formula, symmetry, case, method, remark, result, measured
NaAu3HfTe4, "P-43m, No. 215", -, PBEsol, -, volume 30.3 Å³/atom, -
Ca4Bi6O13, "Amm2, No. 38", -, r2SCAN, doubtful, mean electron mass 0.37 m_e, -
RbMgCl3, "Pm-3m, No. 221", (110) in-plane biaxial strain of -0.5%, r2SCAN+D4, -, static permittivity 8.0, -
Be2Ti, "P6/mmm, No. 191", -, PBEsol, -, "density of states within about 0.2 eV of the Fermi level 0.678 states/eV per atom; mean Fermi velocity 3.614 10⁵ m/s; Drude plasma energy (mean over directions) 4.676 eV; Drude plasma energy (in the basal plane) 4.405 eV; Drude plasma energy (along c) 5.176 eV; resistivity times mean free path, ρλ (mean over directions) 8.882 10⁻¹⁶ Ω m²", -
B2 RuAl, Pm-3m, -3.6% uniaxial strain along [001], r2SCAN+SOC, -, volume 13.1 Å³/atom, unstrained RuAl (Pm-3m): volume 13.39 Å³/atom (diffraction)
K2BeGeTe4, "I-4, No. 82", (001) in-plane biaxial strain of +3%, r2SCAN, -, lowest optical phonon at the zone centre (negative if imaginary) 39.43 cm⁻¹; mean electronic relative permittivity 6.955; long-wavelength refractive index (mean over directions) 2.637, -
LaIr, "R-3m, No. 166", -, PET-OMat-S (machine-learned potential), -, lowest optical phonon at the zone centre (negative if imaginary) 68.96 cm⁻¹, -
Hg4Zn3Se2Te5, "R3m, No. 160", (11-20) in-plane biaxial strain of +2.4%, LDA, -, "energy relative to the unstrained cell 8.619 meV/atom; mean in-plane stress, positive in tension 1.979 GPa", -